crystal; space group; case; measured; functional; remark; result
Sr2HfRuO6; I4/m; Cl_{O} center (6-fold site), 16.7% Cl; -; DFT (PBE); doubtful: the average over energy may be far from the value at the Fermi level itself, and can even change the other way; "electronic density of states near the Fermi level (within about 0.4 eV) 0.260 states/eV per atom; spin polarization ratio near the Fermi energy -55.28 %"
VTaTe4; P2/m; sheet, 2 layers; -; DFT (LDA); doubtful; work function φ 4.78 eV
wurtzite gallium(III) phosphide; -; -; "GaP (P63mc): a = 3.839, c = 6.34 Å (nanostructure, powder X-ray diffraction); GaP (zincblende, F-43m): density = 4.13 g/cm³ (300 K)"; DFT (PBE); -; "cell length a 3.880 Å; cell parameter along the c axis 6.393 Å; mass density 4.013 g/cc; mean NN distance 2.380 Å; average distance between Ga and its 4 nearest neighbours 2.383 Å"
kesterite-type CNTSe; -; Bi_{Sn} center, 1 in 4; -; DFT (PBEsol); -; substitution energy E_sub 0.70 eV
NbWS2Se2; P-6m2; Sb substituting for W, 11.1% Sb; -; PBE+D3(BJ); -; electronic density of states near the Fermi level (within about 0.4 eV) 0.447 states/eV per atom
ordered Ga0.75Al0.25P0.5As0.5; Cm; (010) face, 9.9 Å film; -; DFT (PBE); -; VBM depth below vacuum 5.20 eV
Ga3AlP4; P3m1; Si substituting for Ga (site 2 of 3), 16.7% Si; -; DFT (PBEsol); -; "cell length a 3.861 Å; cell parameter along the c axis 12.40 Å; mean dopant-site bond length (CN = 4) 2.284 Å; relative change in volume per atom -0.750 %"
manganese(II) selenide (MnSe); Fm-3m; -; -; hybrid DFT (HSE06); -; highest spin moment of any atom 4.460 μ_B
rock-salt niobium monocarbide; -; (001) face, 11.2 Å film; NbC (Fm-3m): mean surface energy = 2.35 J/m²; DFT (PBE); -; γ_surf 1.42 J/m2
Li8Ag4BiSb3; P-43m; -; -; DFT (r2SCAN); -; volume per atom 18.5 Å^3/atom
MgCd2SeTe2; P3m1; Bi_{Se} center, 1 in 4; -; hybrid DFT (HSE06); doubtful; theoretical maximum bandgap in the neighbourhood of the Fermi energy 0.540 eV
cubic strontium hafnate; -; -; -; CHGNet 0.3.0 (machine-learned potential); -; maximum phonon frequency at Γ (simulation cell) 797.9 cm-1
CoPd2Ni; Cmmm; -; -; rVV10; -; magnetization M 0.81 μB per atom
Al5GaTe2Se4; -; sheet; -; DFT (LDA); doubtful; electron effective mass m* 0.47 m0
PdPtGeSi; Pmn21; (100) face, 5.4 Å film; -; DFT (PBEsol); -; "mean NN distance 2.403 Å; film thickness measured between the outermost atomic centers 3.563 Å; minimum interatomic distance 2.357 Å"
ordered Sn0.5Si0.5O2; Cmmm; Bi_{Si} center, under +1.5% of biaxial strain in the (001) plane ({001} on the underlying tetragonal axes), 1 in 4; -; DFT (PBEsol); -; "cell length a 6.370 Å; cell parameter along the b axis 6.533 Å; cell parameter along the c axis 3.073 Å; mean dopant-site bond length (CN = 6) 2.186 Å; relative change in volume per atom 4.944 %"